How well do first-principles methods describe NaCdAs (Pnma)?

Volume. Calculations give 23.43 Å³/atom with PBE, 22.87 Å³/atom with HSE06, 22.29 Å³/atom with PBEsol, 21.22 Å³/atom with HSE06+D3, 22.27 Å³/atom with r²SCAN+rVV10, 22.65 Å³/atom with r2SCAN, 22.47 Å³/atom with WC and 22.56 Å³/atom with PET-MAD-S 1.6 (machine-learned potential). In the lab it is 22.71 Å³/atom (diffraction).